| formula | space group | system | method | remark | result | measured |
|---|---|---|---|---|---|---|
| Cr2Rh | Fd-3m, no. 227 | - | PBEsol+DMFT | - | calculated energy gap 0.00 eV | - |
| VPdIr2Pt2 | Cm, no. 8 | (2+2) SL | HISS+SOC | - | D(E) averaged from about 0.4 eV below to about 0.4 eV above E_F 0.680 states/eV per atom | - |
| InBiV2O8 | P2/c, no. 13 | (2+2) SL | DFT-PBEsol | - | median energy of optical transitions 5.554 eV; reciprocal of the direction-averaged inverse hole effective mass 0.928 m₀ | - |
| Fe3Ni3C2 | P312, no. 149 | (2+2) SL | DFT-PBEsol | - | heat of formation 0.03 eV/atom | - |
| FeCo2Pt2Pd3 | I4mm, no. 107 | (1+1) SL | DFT-PBEsol | doubtful | total magnetic moment per atom 1.01 Bohr magnetons per atom | - |
| LiLa2AuO2TeS | Pmm2, no. 25 | (1+1) SL | WC | - | CBM effective mass 0.28 m₀ | - |
| Sc2Ru | P4/mmm, no. 123 | - | vdW-DF-cx | - | D(E) averaged from about 0.4 eV below to about 0.4 eV above E_F 0.937 states/eV per atom | - |
| Ti4AlGaO2 | P-6m2, no. 187 | (1+1) SL | SevenNet-0 (machine-learned potential) | - | Debye temperature from elastic constants 429.5 K | - |
| NbMo2Co3 | P-6m2, no. 187 | - | MACE-MPA-0 (machine-learned potential) | - | heat of formation 0.25 eV/atom | - |
| InAlSe3 | R3m, no. 160 | - | DFT (LDA) | - | reciprocal of the direction-averaged inverse hole effective mass 0.645 m₀ | - |
| Hf2NiCu3AlGa | P3m1, no. 156 | (3+3) SL | DFT-r2SCAN | - | ρ 9.950 g cm⁻³; mean distance to the closest neighbouring atom 2.516 Å; lattice constant a 4.140 Å; unit-cell parameter c 23.71 Å; average distance from Al to its 6 nearest neighbors 2.488 Å; average distance from Ga to its 6 nearest neighbors 2.490 Å | - |
| La2Au2AlInGa4 | Pmm2, no. 25 | (1+1) SL | r2SCAN+SOC | doubtful: it includes the strain energy of another functional's geometry | heat of formation -0.73 eV/atom | - |
| HfZrTi2Ir2 | Pmma, no. 51 | (2+2) SL | PET-OMat-S (machine-learned potential) | - | G_H 74.18 GPa; isotropic Young's modulus in the Voigt–Reuss–Hill (VRH) scheme 194.5 GPa; isotropic Poisson ratio (VRH) 0.311; longitudinal wave velocity of the polycrystalline aggregate 4.777 km/s; polycrystalline transverse sound velocity 2.502 km/s; Debye temperature from elastic constants 320.8 K | - |
| rocksalt MnSe | - | - | rSCAN | not the ground state | average volume per atom 20.3 Å³ per atom | volume 20.66 Å³/atom (diffraction) |
| TiTaRuCo3 | R3m, no. 160 | - | MACE-MPA-0 (machine-learned potential) | - | average volume per atom 13.4 Å³ per atom | - |
| Gd2Ir3Rh3C2 | R-3m, no. 166 | (1+1) SL | PBEsol+U+SOC | - | D(E) averaged from about 0.4 eV below to about 0.4 eV above E_F 0.430 states/eV per atom; maximum local spin moment 6.846 μ_B; magnitude of the largest atomic orbital magnetic moment 0.005 μ_B | - |
| CaScCuSe3 | P21/m, no. 11 | - | DFT (LDA) | doubtful: it includes the strain energy of another functional's geometry | heat of formation -1.46 eV/atom | - |
| GaTeSiAs | - | 2D sheet, 2L, parallel orientation, Te eclipsing Te | SevenNet-0+D3(BJ) (machine-learned potential) | - | interlayer binding energy of the bilayer 0.314 J m-2 | - |
| TiMnV4Mo2 | Pmmn, no. 59 | (2+2) SL | DFT-r2SCAN | - | D(E) averaged from about 0.4 eV below to about 0.4 eV above E_F 1.020 states/eV per atom | - |
| HfRu2Cu | P4/mmm, no. 123 | - | r2SCAN+rVV10 | doubtful: it includes the strain energy of another functional's geometry | heat of formation -0.23 eV/atom | - |
| Nb2Mo2C3 | R-3m | 2 + 2 superlattice | HSE12 | - | average volume per atom 11.7 Å³ per atom | - |
| zincblende ScN | - | - | RPA@r2SCAN | - | heat of formation -1.69 eV/atom | ScN (Fm-3m): formation enthalpy -284.5 kJ/mol (single crystal, 298 K) |
| CrMoB3 | C2/m, no. 12 | (2+2) SL | MACE-MPA-0 (machine-learned potential) | - | average volume per atom 8.7 Å³ per atom | - |
| BeCu2SiSe2S2 | Amm2, no. 38 | (1+1) SL | SCAN | doubtful: the gap is so narrow that the bands may be crossed or inverted | calculated energy gap 0.05 eV | - |
| NbCo2 | Fd-3m, no. 227 | - | TM | - | calculated energy gap 0.00 eV | band gap 0 eV (MgCu2 type, a metal, no gap) |
| TaMo3 | Immm, no. 71 | - | DFT-PBEsol | - | heat of formation -0.13 eV/atom | - |
| Ca2CuZn4Ge3 | P-4m2, no. 115 | - | PET-OMAD-S (machine-learned potential) | - | heat of formation -0.35 eV/atom | - |
| U2SbAsSe2 | P-4m2, no. 115 | (1+1) SL | DFT-r2SCAN | - | heat of formation -1.28 eV/atom | - |
| TaNb5 | P-3m1, no. 164 | - | DFT-PBEsol | - | average volume per atom 17.5 Å³ per atom | - |
| Hf2OsAl3 | P63/mmc, no. 194 | - | PET-OMAD-S (machine-learned potential) | - | heat of formation -0.57 eV/atom | - |
| YAgGe | P63/mmc, no. 194 | - | DFT-HSE06 | - | calculated energy gap 0.00 eV | - |
| AlB2-type LuB2 | - | - | DFT-r2SCAN | - | heat of formation -0.78 eV/atom | - |